{"compound": "Li2PdIn", "space_group": "F-43m, #216", "method": "MACE-MPA-0 (machine-learned potential)", "volume [Å³ per atom]": 16.6}
{"compound": "cubic LaAlO3", "space_group": "Pm-3m", "system": "-1% uniaxial strain along [001]", "observed": "unstrained LaAlO3 (Pm-3m): volume = 11.11 Å³/atom (diffraction)", "method": "PBE+D3", "volume [Å³ per atom]": 10.9}
{"compound": "2H-CuAlO2", "system": "-1.2% isotropic strain within the (0001) plane", "observed": "unstrained CuAlO2 (P63/mmc): volume = 9.99 Å³/atom (diffraction)", "method": "DFT-r2SCAN", "volume [Å³ per atom]": 9.7}
{"compound": "ZnSnO3", "space_group": "C2/m", "system": "+1.6% biaxial strain in the (100) plane", "method": "PET-OMat-S (machine-learned potential)", "volume [Å³ per atom]": 13.0}
{"compound": "AgFeSiO4", "space_group": "Pnma, #62", "method": "PBE+U", "volume [Å³ per atom]": 11.9}
{"compound": "BaPbSn2O6", "space_group": "P4/mmm, #123", "system": "-1.6% isotropic strain within the (001) plane", "method": "DFT-PBE", "volume [Å³ per atom]": 14.1}
{"compound": "Ge7Si3", "space_group": "R3m, #160", "system": "-1.5% isotropic strain within the (0001) plane", "method": "GFN1-xTB (tight binding)", "volume [Å³ per atom]": 23.1}
{"compound": "LiCu3O2", "space_group": "Pn-3m", "method": "MACE-MPA-0 (machine-learned potential)", "volume [Å³ per atom]": 11.0}
{"compound": "NaNbO3", "space_group": "Amm2", "observed": "NaNbO3 (Pbcm): volume = 11.92 Å³/atom (diffraction)", "method": "DFT-PBE", "volume [Å³ per atom]": 12.7}
{"compound": "CoPt2NiAl4", "space_group": "I4mm, #107", "system": "+1% isotropic strain within the (001) plane", "method": "PET-OMat-S (machine-learned potential)", "volume [Å³ per atom]": 13.5}
{"compound": "2H-SnS2", "method": "PET-MAD-S 1.6+D3(BJ) (machine-learned potential)", "volume [Å³ per atom]": 22.9}
{"compound": "Sn4Se5S3", "space_group": "Cm, #8", "system": "ordered Cm structure with 50% unlike-atom pairs", "method": "PET-MAD-S 1.6+D3(BJ) (machine-learned potential)", "volume [Å³ per atom]": 24.9}
{"compound": "Ag5CuSn2", "space_group": "Pmm2, #25", "system": "+0.5% uniaxial deformation along [010]", "method": "DFT-PBE", "volume [Å³ per atom]": 18.7}
{"compound": "SiO2", "space_group": "Fd-3m", "observed": "volume = 15.04 Å³/atom (diffraction)", "method": "Vashishta (force field)", "volume [Å³ per atom]": 17.3}
{"compound": "zinc-blende SnC", "system": "at 4 gigapascals", "method": "DFT-PBE", "volume [Å³ per atom]": 16.0}
{"compound": "CuNi4FeS8", "space_group": "F-43m, #216", "method": "DFT-PBEsol", "volume [Å³ per atom]": 14.5}
{"compound": "Hf2Rh", "space_group": "I4/mcm", "method": "PET-MAD-S 1.6 (machine-learned potential)", "volume [Å³ per atom]": 19.2}
{"compound": "Ti4CN", "space_group": "I-4m2, #119", "system": "-2% uniaxial deformation along [100]", "method": "DFT (LDA)", "volume [Å³ per atom]": 12.2}
{"compound": "Sr2ZrHfO6", "space_group": "Amm2", "system": "at 4 GPa", "method": "PET-MAD-S 1.6 (machine-learned potential)", "volume [Å³ per atom]": 13.8}
{"compound": "NiAs-type MnSb", "space_group": "P63/mmc, #194", "system": "-1% isotropic strain within the (0001) plane", "observed": "unstrained MnSb (P63/mmc): volume = 21.26 Å³/atom (diffraction)", "method": "DFT-PBE", "volume [Å³ per atom]": 20.0}
{"compound": "GeSiN2O", "space_group": "Cm", "system": "+2.4% uniaxial strain along [001]", "method": "DFT-PBEsol", "volume [Å³ per atom]": 13.1}
{"compound": "2H-GaSb", "system": "-2.4% uniaxial deformation along [11-20]", "method": "DFT-PBEsol", "volume [Å³ per atom]": 28.2}
{"compound": "NbSi", "space_group": "Cmmm, #65", "method": "DFT-PBE", "volume [Å³ per atom]": 15.9}
{"compound": "Sc3In2N5", "space_group": "R-3m", "system": "-1.5% biaxial strain in the (0001) plane", "method": "DFT-PBEsol", "volume [Å³ per atom]": 11.5}
{"compound": "NaGaSe2", "space_group": "I-42d, #122", "method": "DFT-PBE", "volume [Å³ per atom]": 27.9}
{"compound": "t-Se", "system": "+1% uniaxial deformation along [0001]", "observed": "unstrained Se (P3121): volume = 26.10 Å³/atom (diffraction)", "method": "MACE-MPA-0+D3(BJ) (machine-learned potential)", "remark": "doubtful: it relaxed to a cell whose proportions differ from the given one's by over 8%", "volume [Å³ per atom]": 28.7}
{"compound": "Mg2ZnP2", "space_group": "I4/mmm, #139", "method": "r2SCAN+D3(BJ)", "volume [Å³ per atom]": 20.6}
{"compound": "GaN", "space_group": "P63/mmc, #194", "observed": "GaN (P63mc): volume = 11.52 Å³/atom (diffraction)", "method": "DFT (LDA)", "volume [Å³ per atom]": 14.7}
{"compound": "PbSrTi2O6", "space_group": "Fm-3m, #225", "system": "+2% uniaxial deformation along [001]", "method": "DFT-r2SCAN", "volume [Å³ per atom]": 12.2}
{"compound": "YScAl2N4", "space_group": "Pmm2, #25", "system": "-3% isotropic strain within the (001) plane", "method": "DFT-PBE", "volume [Å³ per atom]": 10.4}
{"compound": "GaAl5N6", "space_group": "P3m1, #156", "method": "DFT-PBEsol", "volume [Å³ per atom]": 10.6}
{"compound": "vacancy-ordered double perovskite Rb2TiCl6", "observed": "volume = 27.13 Å³/atom (diffraction)", "method": "PET-MAD-S 1.6 (machine-learned potential)", "volume [Å³ per atom]": 27.9}